Q: What does GAM give for BiGaTe2 (R-3m)?
A: The E_form is -0.16 eV/atom.

Q: What does r²SCAN+rVV10 give for WZrSTe3 (P3m1)?
A: The compression modulus is 34 GPa.

Q: What does revTPSS give for CoAsS (P213) (remark: doubtful: it includes the strain energy of another functional's geometry)?
A: The energy relative to the Pca21 phase is 4.51 meV atom⁻¹.

Task: estimate the r2SCAN result for MnK2S2 (Ibam) (+1.5% uniaxial strain parallel to [100]).
Answer: harmonic average of the effective mass of holes over crystal directions 1.140 m0, max. atomic spin moment ms 4.344 Bohr magnetons, strain energy 0.384 meV atom⁻¹ and uniaxial stress (+ tensile, − compressive) 0.332 GPa
Experimentally, unstrained MnK2S2 (orthorhombic MnK2S2 type, Ibam) has an ordered moment of 2.279 μB (single crystal, for Mn, 4 K, single-crystal neutron diffraction).

Q: What does r2SCAN give for AuNb2 (C2/m)?
A: The compression modulus is 176 GPa.

Q: What does PBEsol give for AgNi (Pmma)?
A: The polycrystalline longitudinal elastic wave velocity vl is 4.515 km s⁻¹, the transverse acoustic velocity vT in polycrystalline form is 1.955 km s⁻¹ and the ΘD (elastic) is 276.2 K.

Q: What does r²SCAN+D3(BJ) give for C2H6O6 (P21/c) (remark: doubtful)?
A: The harmonic average of the effective mass of holes over crystal directions is 1.684 m0.

Q: What does LDA give for Al3Zn5La2 (P-4m2) (remark: doubtful: it includes the strain energy of another functional's geometry)?
A: The E_form is -0.36 eV/atom.

Task: estimate the PBEsol result for Co2MnHf3 (P-3m1).
Answer: E_form -0.34 eV/atom

Task: estimate the r²SCAN+D3(BJ) result for ZrMo2O8 (C2/m) (+1.6% uniaxial strain along [001]).
Answer: harmonic average of the effective mass of holes over crystal directions 2.281 m0, strain energy -0.025 meV atom⁻¹ and uniaxial stress (+ tensile, − compressive) 0.256 GPa

Q: What does PBEsol give for CoCaS2O8 (C2/m)?
A: The cell volume per atom is 12.2 Å^3/atom.

Task: estimate the r2SCAN result for CdH12TeO9 (R3) (at a pressure of 3 GPa) (remark: doubtful).
Answer: harmonic average of the effective mass of holes over crystal directions 3.958 m0

Q: What does PET-OMat-S (machine-learned potential) give for Hf3Si2O10 (R-3m)?
A: The cell volume per atom is 9.8 Å^3/atom.

Q: What does rMS-RPBEl give for PbAu2Sb (P4/mmm) (cell parameters taken from Au2SnSb)?
A: The D(E) averaged from about 0.2 eV below to about 0.2 eV above EF is 0.422 states/eV per atom and the average band velocity magnitude at EF is 11.70 10⁵ m/s.

Q: What does optPBE-vdW give for Al4InAsSb4 (Imm2) (cell parameters taken from GaAl4AsSb4)?
A: The harmonic average of the effective mass of holes over crystal directions is 0.181 m0.

Q: What does r²SCAN+SOC give for Mo3NbHf2 (R-3m) ((0001) in-plane biaxial strain of +2%)?
A: The D(E) averaged from about 0.2 eV below to about 0.2 eV above EF is 0.571 states/eV per atom.

Task: estimate the HSEsol result for Ga6PtSr (P4/mmm).
Answer: D(E) averaged from about 0.2 eV below to about 0.2 eV above EF 0.240 states/eV per atom

Task: estimate the r2SCAN result for GaCd2LiTe4 (I-4).
Answer: G_VRH 14.83 GPa, Young's modulus E in the Hill approximation 39.01 GPa, second-order elastic constant C11 48.18 GPa, second-order elastic constant C12 29.92 GPa and second-order elastic constant C13 28.30 GPa

Q: What does r2SCAN give for ScCd2LiTe4 (I-42m)?
A: The E_form is -0.88 eV/atom.

Task: estimate the r2SCAN result for Al2Si2O7 (P21/m).
Answer: average of the 7 shortest interatomic distances from the Al site 2.141 Å

Task: estimate the PET-OMat-S (machine-learned potential) result for InSbS3Se (P1).
Answer: G_VRH 6.29 GPa, Young's modulus E in the Hill approximation 15.68 GPa, Poisson's ratio (Voigt–Reuss–Hill average) 0.247, polycrystalline longitudinal elastic wave velocity vl 2.284 km s⁻¹, transverse acoustic velocity vT in polycrystalline form 1.324 km s⁻¹ and ΘD (elastic) 138.1 K

Q: What does r²SCAN-L give for ZnMgO2 (I-42d) ((001) in-plane biaxial strain of -0.75%) (remark: doubtful)?
A: The harmonic average of the effective mass of holes over crystal directions is 0.992 m0.

Task: estimate the LDA result for F (R-3m) (at a pressure of 2 GPa).
Answer: calculated direct band gap 2.377 eV

Q: What does PET-OMat-S (machine-learned potential) give for Sn2FeBa3O9 (P-3m1) (+0.8% uniaxial strain parallel to [11-20])?
A: The cell volume per atom is 14.4 Å^3/atom.